Computed values

* VPdNi4 (#216): PET-OMat-S (machine-learned potential) volume 12 Å³/atom
* Ag2HgGeTe4 (#121): PET-OMAD-S+D3(BJ) (machine-learned potential) volume 30 Å³/atom
* TiNbS4 (#10): GFN1-xTB (tight binding) (remark: doubtful: it relaxed to a cell whose proportions differ from the given one's by over 8%) volume 16 Å³/atom
* Cd4Hg2MgZnTe8 (#1): HSE volume 34 Å³/atom
* Co2NiB (#82): PET-OMat-S (machine-learned potential) volume 9 Å³/atom
* FeCuSb2Te2 (#26): GGA-PBEsol (remark: not the ground state) volume 28 Å³/atom
* Pb3Hg3SeTe4S (#8): GGA-PBEsol volume 33 Å³/atom
* Ga8P2As4BiSb (#121): GFN1-xTB (tight binding) volume 26 Å³/atom
* KBa2BiO (C2/m): GGA-PBEsol volume 30 Å³/atom
* MnGaSi (I4/mmm): r2SCAN+rVV10 volume 13 Å³/atom
* InGa3Sb2Bi2 (#5): r²SCAN volume 32 Å³/atom
* NaCdAs (F-43m): WC volume 23 Å³/atom; vs expt.: NaCdAs (Pnma): volume 22.71 Å³/atom (diffraction)
* TiNbCo2Cu (#26): HSE volume 13 Å³/atom
* Ba2LaRuO6 (#225): GGA-PBEsol (remark: not the ground state) volume 15 Å³/atom; vs expt.: Ba2LaRuO6 (P-1): volume 15.59 Å³/atom (diffraction)
* HfZr2N3 (P21/m): r²SCAN volume 12 Å³/atom
* Cs3AuO (#194): r²SCAN volume 38 Å³/atom; vs expt.: volume 37.49 Å³/atom (diffraction)
* ZrTiNb2I12 (#12): rev-vdW-DF2 (remark: doubtful) volume 35 Å³/atom
* Zn2Hg2SSe3 (#8): GGA-PBEsol volume 25 Å³/atom
* MgAsP (#33): GGA-PBEsol volume 25 Å³/atom
* Fe5PtPd3Ni (#99): GGA-PBEsol volume 13 Å³/atom
* Ti3MoRh2 (P4/mmm): SevenNet-0 (machine-learned potential) volume 15 Å³/atom
* CrFe2Pd8 (#12): r²SCAN (remark: not the ground state) volume 15 Å³/atom
* LiMg2InSe4 (#40): r²SCAN volume 26 Å³/atom
* Nb3N (#62): r²SCAN volume 15 Å³/atom